DFT results

According to HSEsol, primitive mixed CuAu Cu₂ZnGeSe₄ has a theoretical band gap of 0.25 eV. Experiment gives Cu2ZnGeSe4 (I-4) a band gap of 1.38 eV (powder, diffuse reflectance).